crystal & symmetry & theory & result & observed \\
\hline
Re2SrBa2N6 & C2/m & r²SCAN & effective electron mass in the c direction 0.73 m0; me*[010] 1.3 m0; electron effective mass m* parallel to the reciprocal axis a* 15 m0 & - \\
Ru2HoGe2 & I4/mmm & r²SCAN & Ge NQCC (absolute value) 31.0 MHz; frequency of the uppermost Ge NQR line 5.17 MHz & - \\
β-Mg2Si & - & GW (G0W0@r2SCAN) & calculated band gap 0.8 eV & band gap = 0.77 eV (extrapolated to 0 K) \\
TcPaPO & P4/nmm & r²SCAN & average Bader volume of Pa 17.9 Å³; average Bader volume of Tc 15.0 Å³; average Bader volume of P 17.1 Å³; average Bader volume of O 11.3 Å³ & - \\
TiCrRuAl & F-43m & r²SCAN & Ti local moment -0.23 μ_B; Cr local moment 2.99 μ_B; Ru local moment 0.09 μ_B; Al local moment -0.04 μ_B & - \\
RaCaSi & P4/nmm & r²SCAN & formation energy relative to the convex hull 0.0 meV per atom; E_coh per atom 3.20 eV atom⁻¹; theoretical density 4.60 g/cc; spin-orbit-corrected formation energy per atom -0.465 eV atom⁻¹ & - \\
RbPb2UBr8 & P2/m & r2SCAN+U & me*[010] 0.37 m0; conduction-band effective mass at 11° from the c axis 1.4 m0; me* at 11° from the (100) plane normal 3.3 m0 & - \\
MnPd2F8 & C2/c & r2SCAN+U & largest magnetic moment from the spin density integrated over an atomic sphere 3.28 μ_B & - \\